compound	symmetry	system	experimental value	theory	V/N [Å³/atom]
hexagonal close-packed Ru	-	biaxial ε_∥ = +1.6%, (0001) plane	unstrained Ru (P63/mmc): volume = 13.57 Å³/atom (diffraction)	MS-PBEl	13.8
AgAuS2	No. 12	biaxial ε_∥ = +0.75%, (010) plane	-	r²SCAN+D3(BJ)	20.2
VCr7	No. 139	-	-	HISS	11.2
SrCu2GeS4	No. 154	+4.5% strain applied along the [11-20] axis	unstrained SrCu2GeS4 (P32): volume = 20.81 Å³/atom (diffraction)	SevenNet-l3i5 (machine-learned potential)	21.5